Calculations on monoclinic BiSbSe₃ in C2/m with LDA yield a calculated minimum vertical band gap of 0.339 eV.
With HSE03, we obtain for hexagonal Sc₂H₃P₃O₉ in P6₃/m (+3.6% (0001) biaxial strain, out-of-plane dimension fixed) a calculated minimum vertical band gap of 6.279 eV.
With PBE0+D3(BJ)-ATM, we obtain for tetragonal Mg₃ZnO₄ in P4/mmm (5 GPa) a calculated minimum vertical band gap of 6.332 eV.
When unstrained InP (zincblende, F-43m) is measured, the band gap is 1.42 eV. Calculations on zinc-blende InP in F-43m (+1.5% biaxial strain in the (001) plane) with PBEsol0 yield a calculated minimum vertical band gap of 1.749 eV.
Calculations on monoclinic Pb₆SeTe₅ in C2/m (-1.2% isotropic strain within the (100) plane) with HSE06@PBE yield a calculated minimum vertical band gap of 1.008 eV.
In experiments on unstrained LiCuIn2Se4 (alloy, I-42d), the band gap is 1.5 eV. With HSE06, we obtain for tetragonal LiCuIn₂Se₄ in I4̄ (-3.6% (001) biaxial strain, out-of-plane dimension fixed) a calculated minimum vertical band gap of 1.509 eV.
Experiment gives InTe (P63/mmc) a band gap of 1.8 eV (film, 2 layers, scanning tunnelling spectroscopy). Calculations on hexagonal InTe in P6₃/mmc (2 GPa) with HSE06@PBE yield a calculated minimum vertical band gap of 1.103 eV.
Calculations on tetragonal Na₂Mg₂CS in P4mm with AM05 yield a calculated minimum vertical band gap of 0.877 eV.
As measured, unstrained GeO2 (rutile, P42/mnm) has a band gap of 4.6 eV. Calculations on rutile GeO₂ (-1% isotropic strain within the (001) plane) with HSE06@PBE yield a calculated minimum vertical band gap of 3.536 eV.
With PBE0@PBE, we obtain for monoclinic HfSi₃O₈ in P2/m a calculated minimum vertical band gap of 4.454 eV.
With PBE, we obtain for tetragonal AgCd₂CCl in P4/mmm a calculated minimum vertical band gap of 0.684 eV.
In the lab, ZrO2 (tetragonal, P42/nmc) shows a smallest direct gap of 5.87 eV (film, nanostructure, 5 nm layers in Al2O3 nanolaminate, Al2O3 absorption subtracted, optical transmission and reflection). Calculations on t-ZrO₂ with HSE06 yield a calculated minimum vertical band gap of 5.839 eV.